Computed values

At the PET-OMAD-S (machine-learned potential) level, ordered Al0.25Ga0.75N (P3m1) (-2.25% uniaxial strain along [11-20], other dimensions held) shows a lowest ω_opt(Γ) (< 0 if imaginary) of 99.20 cm^-1.
According to DFT (LDA), MgCoO2 (Cm) (+1% biaxial strain in the (100) plane) has a total magnetic moment per atom of 0.00 μB/atom.
According to PET-OMat-S (machine-learned potential), ordered Mg0.25Cd0.5Zn0.25Te (I-4) (-0.5% biaxial strain in the (001) plane) has an atomic volume of 33.9 Å³/atom.
According to DFT-PBEsol, ordered ZrS1.6Se0.4 (P-3m1) (on the lattice of Sn5S8Se2) has a hole effective mass (harmonic mean over directions) of 0.302 m_e.
At the PET-OMat-S (machine-learned potential) level, YRe2SiC (Cmcm) (+2% biaxial strain in the (001) plane) shows an atomic volume of 16.1 Å³/atom.
At the DFT-PBE level, Hg6S5Se (P3m1) (remark: doubtful: it includes the strain energy of another functional's geometry) shows an E_f of -0.27 eV per atom.
According to vdW-DF-cx, NbSSe (P-3m1) has an atomic volume of 20.2 Å³/atom.
At the DFT-PBEsol level, NaZnAs (P4/nmm) shows an elastic stiffness coefficient c33 of 67.89 GPa, an elastic stiffness coefficient c44 of 21.52 GPa, a Poisson's ratio (Voigt–Reuss–Hill average) of 0.267, an aggregate compressional wave velocity VP of 4.046 km s⁻¹, a transverse acoustic velocity vT in polycrystalline form of 2.282 km s⁻¹ and an elastic-constant Debye temperature TD of 278.6 K.
According to SevenNet-0 (machine-learned potential), GaBP2 (P3m1) has a G_Hill of 41.91 GPa, a Hill-averaged Young's modulus of 111.0 GPa, an elastic stiffness coefficient c11 of 148.0 GPa, an elastic stiffness coefficient c12 of 75.15 GPa, an elastic stiffness coefficient c13 of 72.35 GPa and an elastic stiffness coefficient c33 of 225.7 GPa.
At the SevenNet-0 (machine-learned potential) level, Hf2P (P-62m) shows a bulk elastic modulus of 145 GPa.
At the DFT-PBEsol level, α-quartz silica (+1% biaxial strain in the (0001) plane) shows an E(ε) − E(0) of 0.496 meV/atom and a half-trace of the in-plane stress tensor (compression negative) of 0.731 GPa.
According to DFT-r2SCAN, a 2D sheet of titanium diselenide (remark: doubtful) has a work function φ of 5.43 eV.
At the DFT-PBE level, Sc2AlN3 (R3) shows a mass density of 3.494 g/cm³, an average nearest-neighbor distance of 1.998 angstrom, a length of lattice vector a of 6.134 angstrom, a lattice constant c of 13.91 angstrom and a mean distance between the scandium site and the 4 closest atoms of 2.117 angstrom.
At the SevenNet-0 (machine-learned potential) level, zinc-blende TiC (F-43m) shows an atomic volume of 13.4 Å³/atom. Experimentally, TiC (Fm-3m) has a volume of 10.13 Å³/atom (diffraction).
According to HSEsol, MgZn5Se3Te3 (P3m1) has a calculated minimum direct energy gap of 1.601 eV.
At the DFT-PBEsol level, Li3Al2Bi2 (C2/m) shows an atomic volume of 22.9 Å³/atom.